First-principles data

| Compound | Symmetry | Case | Theory | Result | measured |
|---|---|---|---|---|---|
| Rb4Ge(P2S6)2 | C2/c | on the r2SCAN+rVV10 structure | G₀W₀@PBE | theoretical band-gap energy 3.77 eV | Rb4Ge(P2S6)2 (monoclinic): band gap = 3.0 eV |
| CaFeSi2O6 | C2/c | - | MS2 | elastic stiffness c33 289 GPa; elastic stiffness c44 66.2 GPa; elastic stiffness c66 94.8 GPa | - |
| holmium diboride | P6/mmm, hexagonal | - | BLYP | V/N 12.3 Å^3/atom | volume = 11.85 Å³/atom (diffraction) |
| lanthanum dititanate | P2<sub>1</sub>, monoclinic | - | B3LYP | V/N 13.2 Å^3/atom | volume = 12.65 Å³/atom (diffraction) |